| Formula | Symmetry | System | Functional | Remark | Calculated Eg (direct) [eV] | measured |
|---|---|---|---|---|---|---|
| orthorhombic LiSi2N3 | Cmc2_1 | (110) face, film thickness 13.7 Å | r²SCAN | - | 4.378 | - |
| Al4P2AsSb | R3m | - | r²SCAN+rVV10 | - | 1.150 | - |
| silica | - | (0001) film, ca. 9 Å thick, outermost oxygen exchanged for sulfur | WC | - | 2.849 | - |
| sodium chloride | - | - | HSEsol | - | 6.399 | optical gap 7.9 eV (lowest absorption peak) |
| orthorhombic Cd3SeTe2 | Imm2 | (010) face, film thickness 6.7 Å | HSE06@PBE | - | 2.186 | - |
| LiNbO3 | C2/c | (001) surface, 4.9 Å film | GGA-PBEsol | - | 3.045 | bulk LiNbO3 (R3c): smallest direct gap 4.0 eV (single crystal, 298 K, direct transition) |
| monoclinic SnPt2S2Se4 | C2 | sheet, layer number N = 1 | r²SCAN+D3(BJ) | - | 1.997 | - |
| indium arsenide | - | (110) film, ca. 9 Å thick, outermost arsenic exchanged for antimony | MS2 | - | 0.795 | - |
| monoclinic WMoS2Se2 | Cm | sheet, N = 3 layers | HSE03 | - | 1.759 | WMoS2Se2 (alloy, P63/mmc): optical gap 1.74 eV (nanostructure, UV-Vis absorbance) |
| HInO2 | Pmn21 | (100) surface, 6.6 Å film | GGA-PBEsol | - | 1.859 | HInO2 (Pmn21): optical gap 3.7 eV (at an unstated temperature, by diffuse reflectance, on a powder) |
| monoclinic HfSnSe4 | C2/m | - | HSE06@PBE | - | 1.504 | - |
| rhombohedral ScAlN2 | R-3m | (11-20) face, film thickness 9.2 Å | GGA-PBE | - | 1.369 | - |
| orthorhombic MgAu2SiS4 | Pmn2_1 | - | GLLB-SC | - | 3.067 | - |
| InGaSe2 | R3m | sheet, 2 layers | PBE0@PBE | - | 2.359 | - |
| rhombohedral InGaSSe | R3m | sheet, layer number N = 1 | PBE0@PBE | - | 2.849 | - |
| diamond cubic Si | Fd-3m | - | HSEsol | - | 3.307 | smallest direct gap 3.4 eV (298 K, at Γ) |
| orthorhombic antimony triselenide | Pnma | - | HSE | - | 1.276 | smallest direct gap 1.17 eV (orthorhombic, 298 K) |
| cassiterite (tin dioxide) | - | (100) face, film thickness 9.5 Å | HSE06@PBE | - | 3.175 | bulk SnO2 (rutile, P42/mnm): band gap 3.54 eV (298 K, direct) |
| cubic silver(I) oxide | - | - | HSEsol | - | 1.195 | band gap 1.2 eV (approximate value) |
| InGaN2 | - | (11-20) film, about 8 Å thick (on the ordered crystal's own axes), with Al for the outermost In | GGA-PBEsol | - | 1.021 | - |
| barite-type KO4Cl | - | (001) face, film thickness 10.9 Å | HSE06@PBE | - | 7.655 | bulk KO4Cl (Pnma): band gap 6.0 eV (approximate value) |
| 2H-tungsten disulfide | - | sheet, N = 4 layers | LDA | - | 1.801 | bulk WS2 (P63/mmc): smallest direct gap 2.0 eV (300 K, A exciton transition energy, exciton binding not added) |
| MgZnO2 | Pmn21 | - | GGA-PBEsol | - | 1.774 | MgZnO2 (alloy, P63mc): band gap 4.5 eV (film) |
| zinc-blende SiGe | - | (110) face, 7.9-Å-thick slab passivated with hydrogen | PBE+D2 | - | 1.246 | - |
| chalcopyrite CuAlSe2 | I-42d | (110) surface, 3.9 Å film | GGA-PBEsol | - | 2.490 | bulk CuAlSe2 (chalcopyrite, I-42d): band gap 2.71 eV |
| claudetite I (arsenic(III) oxide) | - | - | HSE06@PBE | - | 5.114 | band gap 4.0 eV (monoclinic) |
| N-phase sodium niobate | - | (11-20) face, film thickness 11.0 Å | GGA-PBEsol | - | 2.541 | bulk NaNbO3 (Pbcm): smallest direct gap 4.45 eV (295 K, spectroscopic ellipsometry) |
| rhombohedral InAl4Sb5 | R3m | (11-20) face, film thickness 8.8 Å | LDA | - | 1.161 | - |
| chalcopyrite zinc silicon phosphide | I-42d | (110) face, film thickness 7.6 Å | HSE06@PBE | - | 1.822 | bulk ZnSiP2 (I-42d): smallest direct gap 3.03 eV (80 K, thermoreflection) |
| monoclinic Sc3AlN4 | C2/m | (010) face, film thickness 7.7 Å | GGA-PBEsol | - | 0.578 | - |
| monoclinic InGaO3 | C2/m | (100) face, film thickness 6.3 Å | HSE06@PBE | doubtful: differences from other cells or methods may come from unequal k-meshes, smearings or other settings | 3.577 | bulk InGaO3 (β-Ga2O3 type, C2/m): band gap 3.3 eV (approximate) |
| orthorhombic WMoS4 | Pmma | sheet, layer number N = 1 | PBE+D3(BJ) | - | 1.794 | bulk Mo0.5W0.5S2 (alloy, P63/mmc): smallest direct gap 1.86 eV (300 K, A exciton transition energy, exciton binding not added) |